{"formula": "trigonal ordered ZnS0.5Se0.5", "sg": "P3m1", "xc": "HSE06", "theoretical lowest direct bandgap [eV]": 2.542}
{"formula": "MgZnSe2", "case": "(11-20) film, about 10 Å thick, with Te for the outermost Se", "xc": "HSE06@PBE", "theoretical lowest direct bandgap [eV]": 3.146}
{"formula": "rhombohedral InSbSe3", "sg": "R3m", "case": "free-standing 2D crystal, 2 layers", "xc": "HSE06", "theoretical lowest direct bandgap [eV]": 1.121, "experiment": "bulk InSbSe3 (Pnma): band gap 0.92 eV (optical measurement)"}
{"formula": "NaHS (sodium bisulfide)", "case": "(100)-cut slab, about 11 Å thick (on the ordered crystal's own axes), with Ag for the outermost Na", "xc": "HSE06@PBE", "theoretical lowest direct bandgap [eV]": 2.914}